First-principles data

We ran r2SCAN on MoCo (space group #166) (remark: not the ground state) and found that its calculated band gap is 0.00 eV. We ran PET-OMat-S (machine-learned potential) on GaNbCS (space group #160) and found that its lowest optical phonon frequency at Γ (imaginary shown as negative) is 119.9 cm^-1. When Re2AlB2 (space group #65) is calculated with PET-OMat-S (machine-learned potential), the formation enthalpy is -0.21 eV per atom. We ran r2SCAN on InScO3 (space group P63/mmc) and found that its calculated band gap is 3.00 eV. When InSc3N4 (space group #187) is calculated with PBE, the reciprocal of the direction-averaged inverse hole effective mass is 0.288 m₀. When CuInNF (space group P3m1) is calculated with PET-MAD-S 1.6 (machine-learned potential) (remark: without LO-TO splitting), the highest Γ-point phonon frequency is 573 cm^-1. When SrNbO3 (space group Pm-3m) (at 20 GPa) is calculated with r2SCAN (remark: without LO-TO splitting), the highest Γ-point phonon frequency is 745 cm^-1. When TaTiN2 (space group Imm2) is calculated with PW91 (remark: without LO-TO splitting), the highest Γ-point phonon frequency is 592 cm^-1. When MgAl (space group #10) is calculated with PBEsol, the minimum first-shell distance around Mg is 2.912 Å and the d_max from Mg to its first coordination shell is 3.516 Å. When SiGe (space group #164) is calculated with PBE, the bulk modulus B0 is 74 GPa. When GaAlNP (space group #156) is calculated with PET-MAD-S 1.6 (machine-learned potential), the elastic stiffness coefficient c44 is 62.13 GPa. We ran PBE+D3(BJ) on VSnSe4 (space group #164) (-2% [11-20] uniaxial strain) and found that its V/N is 22.2 Å³ per atom. When MgSiSb2 (space group Pna21) is calculated with PBEsol, the electron effective mass m* is 0.35 m₀. We ran PW91 on Ir3Co5 (space group #35) and found that its calculated band gap is 0.00 eV. We ran PBEsol on Ni3Sb (space group #194) ((0001) plane strained biaxially by +1.5%) and found that its density of states N(E) averaged over approximately EF ± 0.2 eV is 0.836 states/eV per atom, its strain-induced change in total energy is 4.850 meV per atom and its mean in-plane normal stress in the tension-positive convention is 3.873 GPa. When CuAl3 (space group #221) is calculated with PET-OMAD-S (machine-learned potential), the Debye temperature (elastic) is 391.8 K. We ran vdW-DF on Sn3GeS4Se4 (space group #164) and found that its V/N is 26.9 Å³ per atom. We ran PBEsol on trigermanium tetranitride (Ge3N4) (space group #220) and found that its V/N is 11.3 Å³ per atom. When W2MoO9 (space group #65) is calculated with PW91, the V/N is 14.1 Å³ per atom. We ran PET-OMAD-S (machine-learned potential) on α-caesium tin iodide (+1.6% [001] uniaxial strain) and found that its strain-induced change in total energy is 1.369 meV per atom and its tension-positive uniaxial stress is 0.566 GPa. We ran PET-OMat-S+D3(BJ) (machine-learned potential) on In2GaSb3 (space group #36) and found that its formation enthalpy is -0.04 eV per atom. When MoCr2Si6 (space group #21) is calculated with TASK, the calculated band gap is 0.43 eV. When Bi2RuAlO6 (space group R-3) is calculated with PBEsol, the magnetic moment per atom is 0.10 μB/atom. We ran r2SCAN+D3(BJ) on hcp aluminium (space group #194) and found that its elastic stiffness coefficient c13 is 60.39 GPa, its elastic stiffness coefficient c33 is 153.3 GPa, its elastic stiffness coefficient c44 is 22.85 GPa, its ν (Hill average) is 0.339, its polycrystalline longitudinal sound velocity is 6.942 km s⁻¹ and its transverse sound velocity vt of the polycrystalline aggregate is 3.425 km s⁻¹. When Al (Fm-3m) is measured, the longitudinal speed of sound is 6374 m/s (isotropic, derived from tabulated elastic moduli). When Al (face-centered cubic, Fm-3m) is measured, the Poisson's ratio is 0.34. When Al (phase not stated) is measured, the transverse speed of sound is 3040 m/s, or 3.04 km/s (polycrystal, 293 K, isotropic, unbounded solid). When MgSnAs2 (space group #46) is calculated with r2SCAN (remark: doubtful: it includes the strain energy of another functional's geometry), the formation enthalpy is -0.09 eV per atom. When Ta3Nb2Ru5 (space group P4/mmm) is calculated with LDA, the density of states N(E) averaged over approximately EF ± 0.2 eV is 1.009 states/eV per atom. When manganese aluminium boride MAB phase is calculated with PBEsol, the V/N is 8.8 Å³ per atom. Measurements on it find a volume of 9.35 Å³/atom (diffraction). When Zr2Ge2TeO (space group #99) (at 5 GPa) is calculated with PBE (remark: doubtful: the average over energy may be far from the value at the Fermi level itself, and can even change the other way), the density of states N(E) averaged over approximately EF ± 0.2 eV is 0.164 states/eV per atom. We ran PET-OMat-S (machine-learned potential) on hexagonal disilver oxide and found that its bulk modulus B0 is 94 GPa. We ran PET-MAD-S 1.6+D3(BJ) (machine-learned potential) on YGa2N3 (space group #164) (remark: without LO-TO splitting) and found that its highest Γ-point phonon frequency is 673 cm^-1. We ran PBE+D3(BJ) on MoSbBr (space group #187) (at 1 GPa) and found that its relative volume change is -1.939 %. When ZrSnSe4 (space group #10) is calculated with SCAN, the density of states N(E) averaged over approximately EF ± 0.2 eV is 0.191 states/eV per atom.